Calculated properties

1. ZnTe (F-43m), +2% biaxial strain in the (001) plane: DFT-PBE calculated minimum vertical band gap 0.893 eV [experimental value: unstrained ZnTe (F-43m): band gap 2.28 eV (298 K)]
2. tetragonal BaCaO6Zr2 (No. 123), at 8 GPa: RPBE calculated minimum vertical band gap 3.580 eV
3. hexagonal AlO4RbSi (No. 173): DFT-PBE conduction-band effective mass 0.46 m_e
4. Ga5AlP4As2 (P3m1), +1.6% uniaxial strain along [11-20]: DFT-PBE (remark: doubtful) conduction-band effective mass 0.24 m_e
5. orthorhombic NbO4V (No. 65), +2.4% uniaxial strain along [100]: DFT-PBEsol mean atomic volume 10.9 Å³ per atom
6. trigonal BInN2 (No. 156): PBE0@PBE calculated minimum vertical band gap 2.501 eV
7. orthorhombic NbPtRu5Ta (No. 25): DFT-PBE N(E) within ~0.2 eV of EF 0.964 states/eV per atom
8. trigonal AsCd2I (No. 156): PET-OMat-S (machine-learned potential) formation energy from the elements -0.24 eV per atom
9. rhombohedral Al2GaInS6 (No. 146): PBE0@PBE calculated E_gap 3.34 eV
10. tetragonal Fe2As (diiron arsenide) (No. 129): PET-OMat-S (machine-learned potential) mean atomic volume 13.4 Å³ per atom [experimental value: volume 13.10 Å³/atom (diffraction)]
11. chalcopyrite cadmium germanium arsenide (No. 122), +1.5% biaxial strain in the (001) plane: DFT (LDA) mean atomic volume 24.6 Å³ per atom
12. orthorhombic Pb2STe (No. 25), +1.5% biaxial strain in the (100) plane: DFT-PBE conduction-band effective mass 0.22 m_e
13. tetragonal Cd2HgS3 (No. 119): DFT-PBEsol unit-cell parameter a 4.144 Å, unit-cell parameter c 17.50 Å, mass per unit volume 5.765 g/cm^3, average nearest-neighbour interatomic distance 2.530 Å
14. trigonal HfSe4Ti (No. 164), +3% uniaxial strain along [11-20], other dimensions held: DFT (LDA) calculated E_gap 0.00 eV
15. hexagonal CRuZr (No. 189): DFT-r2SCAN (remark: doubtful: it includes the strain energy of another functional's geometry) formation energy from the elements -0.38 eV per atom
16. Hf3ZrO8 (Pmm2): SCAN (remark: doubtful) harmonic mean of the directional hole effective masses 1.274 m_e